Calculated properties

- Sc3CrO6 (R-3): r2SCAN+rVV10 formation energy -3.56 eV per atom
- spinel ZnCr2Se4: AM05 formation energy -0.50 eV per atom
- Eu2ZnGe2OS6 (P-421m): DFT-PBE volume 22.9 Å³ per atom
- MgCr2O4 (Fd-3m): vdW-DF-cx lattice constant a 8.322 Å; vs observed: a = 8.305 Å (spinel)
- hcp Hf (P63/mmc): PBEsol, Reuss's bound at 300 K, on the crystal relaxed again in that bulk modulus 111 GPa; vs observed: bulk modulus = 110 GPa (hexagonal)
- rutile MnF2 (P42/mnm): B3LYP (remark: without LO-TO splitting) highest zone-center phonon 463 cm⁻¹; vs observed: highest zone-centre phonon = 476 cm⁻¹ (polarized Raman scattering at room temperature)
- V2CAs MAX phase: RPBE lattice constant a 3.126 Å, lattice constant c 11.479 Å; vs observed: a = 3.113 Å (powder, X-ray diffraction)
- CrCl2 (Pnnm): vdW-DF-cx spin moment of Cr 3.29 μB; vs observed: ordered moment = 3.86 μB (distorted rutile, for Cr)
- Ba3Tb2P4S16 (Pbcn): BLYP lattice constant a 19.983 Å, lattice constant b 10.683 Å, lattice constant c 13.121 Å; vs observed: a = 19.113, b = 10.261, c = 12.616 Å (293 K, diffraction, on the paper's own axes)
- anatase TiO2 (I41/amd): r2SCANh lattice constant a 3.766 Å, lattice constant c 9.562 Å; vs observed: a = 3.79, c = 9.51 Å (anatase)
- B20 PdGa: optB86b-vdW lattice constant a 4.923 Å; vs observed: a = 4.89 Å (powder X-ray diffraction)
- Ti3SiC2 (P63/mmc): r2SCAN+D3 magnetic moment 0.00 μB per atom
- rock-salt MnO: vdW-DF-cx (remark: in its own antiferromagnetic order) magnetic moment 0.00 μB per atom
- Gd2CuO4 (I4/mmm): HSEsol lattice constant a 3.851 Å, lattice constant c 11.732 Å; vs observed: a = 3.89, c = 11.85 Å (tetragonal)
- CaZn2 (Imma): r2SCAN0 bulk modulus 47 GPa
- CrF3 (R-3c): RPBE formation energy -2.58 eV per atom; vs observed: formation enthalpy = -277 kcal/mol (298 K)
- Na2Ti2Sb2O (I4/mmm): MS2 volume 20.3 Å³ per atom; vs observed: volume = 20.40 Å³/atom (diffraction)
- Nb2CAs MAX phase (P63/mmc): rVV10 isotropic shear modulus 113 GPa, isotropic Young's modulus 284 GPa, isotropic Poisson's ratio 0.255, elastic constant C11 310 GPa, elastic constant C12 106 GPa, elastic constant C13 148 GPa
- Sr2Co2O5 (Ima2): r2SCAN+rVV10 elastic constant C33 199 GPa, elastic constant C44 51.3 GPa, elastic constant C66 57.6 GPa
- chalcopyrite CuGaSe2 (I-42d): r2SCAN+D3 volume 21.4 Å³ per atom; vs observed: volume = 21.76 Å³/atom (293 K, diffraction)
- NaCeP2Se6 (P21/c): HSE06+D3 magnetic moment 0.10 μB per atom
- TlAgTe2 (I-4m2): revPBE+D3 volume 27.4 Å³ per atom; vs observed: volume = 29.23 Å³/atom (diffraction)
- VCo3 (P63/mmc): revPBE volume 11.0 Å³ per atom; vs observed: VCo3 (P6/mmm): volume = 11.21 Å³/atom (diffraction)
- alpha-NaVO3: optB88-vdW volume 14.0 Å³ per atom; vs observed: NaVO3 (Cc): volume = 13.74 Å³/atom (diffraction)
- hexagonal WC (P-6m2): DFT-PBE formation energy -0.14 eV per atom; vs observed: formation enthalpy = -38 kJ/mol (298 K)
- MoF5 (C2/m): PBE0 (remark: it relaxed far from the starting structure) lattice constant a 10.372 Å, lattice constant b 14.681 Å, lattice constant c 6.098 Å, cell angle β 87.46 degrees; vs observed: a = 9.65, b = 14.245, c = 5.31 Å (293 K, powder XRD, on the paper's own axes)
- BaSn2S5 (Pccn), based on the r²SCAN-rVV10 crystal structure: G₀W₀@HSE06 computed least direct gap 3.04 eV
- Heusler Ru2MnSi (Fm-3m): r2SCANh (remark: in its own antiferromagnetic order) magnetic moment 0.00 μB per atom
- tetragonal CsPb2Br5: vdW-DF3-opt2 bulk modulus 19 GPa; vs observed: bulk modulus = 11.5 GPa (tetragonal layered, high-pressure diffraction)
- B2 CsAu: BLYP formation energy -0.65 eV per atom
- B20 FeGe (P213): B3LYP volume 14.6 Å³ per atom; vs observed: volume = 12.89 Å³/atom (diffraction)
- Ce7Ni3 (P63mc): DFT-PBEsol (remark: it relaxed far from the starting structure) isotropic shear modulus 15.0 GPa, isotropic Young's modulus 41.4 GPa, isotropic Poisson's ratio 0.385, elastic constant C11 74.0 GPa, elastic constant C12 48.9 GPa, elastic constant C13 50.8 GPa